Computed values

Crystal; Symmetry; Case; Functional; Remark; Result; expt.
hexagonal LiMnPd2; P-6m2, #187; -; DFT (r2SCAN); -; "shear modulus 33 GPa; Young's modulus 88 GPa"; -
V9InSn2; P-3c1; double counting: fixed, bands: pbesol, kelvin: 600; PBEsol+DMFT at 600 K with a fixed double counting, paramagnetic; -; "paramagnet's gap by DMFT 0.0 eV; mass enhancement by DMFT 1.39; electronic heat capacity coefficient γ by DMFT, per formula unit 59.6 mJ/(mol K²); paramagnet's largest lasting local moment along one axis by DMFT 0.41 μB; largest instantaneous local moment along one axis by DMFT 1.95 μB"; -
HfV2Co; P3m1; -; DFT (r2SCAN); -; "density 9.68 g/cm³; energy above competing phases 109 meV/atom; cohesive energy 5.21 eV/atom; states at Fermi level 0.98 per eV per atom"; -
Zn3Ge3N4; Pc; -; DFT (r2SCAN); -; "density 6.11 g/cm³; energy above competing phases 72 meV/atom; cohesive energy 3.72 eV/atom; states at Fermi level 0.05 per eV per atom"; -
monoclinic TiAuP; Pm, #6; -; r2SCAN+rVV10; -; "density 9.41 g/cm³; energy above competing phases 49 meV/atom; cohesive energy 4.93 eV/atom; states at Fermi level 0.35 per eV per atom"; -
monoclinic Bi2PdHfSe6; P2_1, #4; -; r2SCAN+rVV10; -; formation energy -0.68 eV/atom; -
hexagonal AgBr; P6_3/mmc, #194; -; r2SCAN+rVV10; -; volume 23.8 Å³/atom; AgBr (Fm-3m): volume 24.04 Å³/atom (diffraction)
tetragonal Ti5Mn4Al; P4/m, #83; -; DFT (r2SCAN); -; "shear modulus 52 GPa; Young's modulus 125 GPa"; -
orthorhombic Sr2ZnSiS5; Pbca, #61; -; DFT (r2SCAN); -; volume 23.7 Å³/atom; -
triclinic La3Hf4N3; P1, #1; -; DFT (r2SCAN); the magnetic order is undecided; "largest atomic moment 0.16 μB; magnetisation 0.00 T; size of the spin polarisation at Fermi level 0.00 %"; -
cubic Mn2HfAl; Fm-3m, #225; -; DFT (r2SCAN); -; "largest atomic moment 3.16 μB; magnetisation 1.01 T; size of the spin polarisation at Fermi level 39 %; lead of parallel spins over the best other order 34 meV per magnetic atom"; -
orthorhombic SrCo2NbN3; Cmcm, #63; -; DFT (r2SCAN); -; volume 14.8 Å³/atom; -
tetragonal MnCoNi3Be2Si; P-4m2, #115; -; DFT (r2SCAN); -; net magnetic moment 0.00 μB/atom; -
tetragonal Ti4ON4 (130); I4/m, #87; -; DFT (r2SCAN); -; work function 3.27 eV; -
Mg7MnV6O14; R-3; -; r2SCAN+U; -; formation energy -2.58 eV/atom; -
cubic Cu2BeO4; Fd-3m, #227; -; DFT (r2SCAN); -; net magnetic moment 0.57 μB/atom; -
monoclinic HfTi5Cr6Ge6 (110); P2_1/m, #11; -; DFT (r2SCAN); -; surface energy 1.97 J/m2; -
tetragonal Cs3PdO2; P4_2/mnm, #136; -; DFT (r2SCAN); -; "density 5.13 g/cm³; energy above competing phases 10 meV/atom; cohesive energy 2.97 eV/atom"; -
tetragonal MgRu2O6; P4_2/mnm, #136; -; hybrid DFT (HSE06); -; calculated band gap 1.37 eV; -
tetragonal CuAuGa2Al2; P4mm, #99; -; DFT (r2SCAN); with spin-orbit coupling; energy above competing phases 44 meV/atom; -
YMoO4; P-1; -; DFT (r2SCAN); -; calculated least direct gap 1.08 eV; -
monoclinic W9O3N13; Cm, #8; -; hybrid DFT (HSE06); -; volume 10.3 Å³/atom; -
Mn4Ir2PtGa; Imm2; (114) surface; DFT (r2SCAN); -; surface energy 1.63 J/m2; -
triclinic BF3·HF; P-1, #2; -; r2SCAN+rVV10; -; volume 10.9 Å³/atom; -